DFT results

We ran HSE06 hybrid DFT on monoclinic LiAuS2 (space group C2/m, No. 12) and found that its calculated bandgap energy is 0.69 eV.
When tetragonal LaRu2Ga2H (space group P4/mmm, No. 123) is calculated with r2SCAN meta-GGA, the E_form is -0.47 eV per atom.
We ran Boltzmann equation in PET-MAD, on a structure that the potential relaxed and DFT didn't on orthorhombic LaLuS3 (space group Pnma, No. 62) (temperature: 300) and found that its off-diagonal share of the lattice thermal conductivity at 300 K in an MLIP-based BTE calculation is 10 %, its τ_4ph⁻¹/τ_tot⁻¹ for heat-carrying phonons at T = 300 K (machine-learned potential, Boltzmann equation) is 9 % and its cutoff MFP giving half of the total lattice thermal conductivity at 300 K by the BTE with a machine-learned force field is 29.7 nm.
Measurements on Ga2O3 (C2/m) find a highest zone-centre phonon of 766.7 cm⁻¹ (β, 298 K, Ag(10), highest Raman-active mode). When monoclinic Ga2O3 is calculated with r²SCAN+rVV10 (remark: without LO-TO splitting), the highest phonon wavenumber at q = 0 (without LO–TO splitting) is 768 1/cm.
When Y4Pd2CuAu (space group I4/mmm) is calculated with r2SCAN meta-GGA, the magnetization M is 0.00 Bohr magnetons per atom.
Measurements on MoSe2 (P63/mmc) find a formation enthalpy of -234.4 kJ/mol (298 K, fluorine combustion calorimetry). We ran HSE06+D3 on monoclinic MoSe2 (space group C2/m, No. 12) and found that its E_form is -0.62 eV per atom.
When Pb3Br4Cl10 (space group C2/m) is calculated with r²SCAN+rVV10, the magnetization M is 0.00 Bohr magnetons per atom.
We ran a learned potential, on a structure that the potential relaxed and DFT didn't on hexagonal Nd3NbAs5 (space group P6_3/mcm, No. 193) and found that its MLIP-relaxed volume (no DFT relaxation) is 21.45 Å3/atom, its energy of formation ΔE_f from a machine-learned interatomic potential at the geometry optimized with that potential rather than DFT is -1.267 eV per atom and its ΔE_MLIP vs. competing phases (MLIP-relaxed, not DFT-relaxed) is 90 meV per atom.
Experimentally, NaAlF4 (Cmcm) has a volume of 11.86 Å³/atom (293 K, diffraction). When orthorhombic NaAlF4 (space group Cmcm, No. 63) is calculated with r²SCAN+rVV10, the volume per atom is 11.7 Å3/atom.
We ran r²SCAN+rVV10 on monoclinic BiO(NO3) (space group Cm, No. 8) and found that its volume per atom is 12.8 Å3/atom.
When tetragonal Ta4N5 (space group I4/m, No. 87) is calculated with PBEsol, at 300 K with vibrations, the mean atomic volume at T = 300 K from the PBEsol functional with lattice vibrations is 11.10 Å3/atom.
We ran GGA-PBEsol on tetragonal NiPdZn2 (space group P4/mmm, No. 123) and found that its ρ(300 K) for 8 nm × 8 nm wire is 10.7 μΩ cm.